rVV10 predicts that Cu2TeI6 in R-3 has a volume of 35.7 A^3/atom.
MS-PBEl gives BaAg2Sn in R-3m, #166 a volume of 28.8 A^3/atom.
PBEsol+D3(BJ) gives CdZnSnSe4 in I-4, #82 (under biaxial strain of -1% in the (001) plane) a volume of 24.9 A^3/atom.
HISS predicts that Pd4AgAu3 in R-3m, #166 has a volume of 16.2 A^3/atom.
HSE06+D3(BJ) predicts that Sb2N2TeSe in P-1 (remark: doubtful: the cell isn't fully relaxed) has a volume of 31.3 A^3/atom.
DFT-LDA gives CaZnAl in P-62m, #189 a volume of 19.8 A^3/atom.
HSE06 hybrid DFT predicts that Mg2Sc2Ni in I4/mmm, #139 (under biaxial strain of -2% in the (001) plane) has a volume of 20.1 A^3/atom.
DFT (PBEsol) predicts that CaAu3SnGe in P-6m2, #187 has a volume of 21.5 A^3/atom.
LAK predicts that InAl5As3Bi3 in P3m1, #156 has a volume of 29.8 A^3/atom.
EAM (force field) gives MgFePt2 in P4/mmm, #123 (under biaxial strain of -0.5% in the (001) plane) (remark: doubtful: it relaxed to a cell whose proportions differ from the given one's by over 8%) a volume of 15.0 A^3/atom.
r2SCAN+SOC predicts that Nb4B2SnTe in P-6m2, #187 (ε_[11-20] = -1.2%, uniaxial) has a volume of 16.6 A^3/atom.
HSE06 hybrid DFT gives V4WCr in P4/mmm, #123 a volume of 13.2 A^3/atom.
WC predicts that BaTeSe2 in P4mm (+1% biaxial strain in the (001) plane) has a volume of 31.3 A^3/atom.
r2SCAN meta-GGA predicts that AgPdP in F-43m, #216 has a volume of 16.8 A^3/atom.
HSE06 hybrid DFT predicts that Sc3SiC in Pm-3m has a volume of 17.2 A^3/atom.
rSCAN predicts that Ga3Al in Pm-3m has a volume of 17.2 A^3/atom.
vdW-DF gives Ba3SrCa2S6 in Cm, #8 a volume of 30.2 A^3/atom.
r2SCAN meta-GGA gives Ir2CuTa in Fm-3m, #225 a volume of 14.5 A^3/atom.
DFT (PBEsol) gives antiferroelectric potassium cyanide a volume of 22.2 A^3/atom.
DFT (PBEsol) predicts that SnGe4Se2Te3 in Cm, #8 has a volume of 25.4 A^3/atom.
As measured, InP (F-43m) has a volume of 25.41 Å³/atom (diffraction). DFT-LDA predicts that rock salt indium phosphide in Fm-3m, #225 has a volume of 19.8 A^3/atom.
r2SCAN meta-GGA gives LiCa2La3Co3Cu3 in C2 a volume of 21.6 A^3/atom.
HSE06 hybrid DFT predicts that CaCu2InS4 in I-42m, #121 has a volume of 20.0 A^3/atom.
Measurements on unstrained TeO2 (P41212) find a volume of 14.70 Å³/atom (diffraction). DFT (PBEsol) predicts that TeO2 in C2 (+1.5% biaxial strain in the (100) plane) (remark: doubtful: it relaxed to a cell whose proportions differ from the given one's by over 8%) has a volume of 15.4 A^3/atom.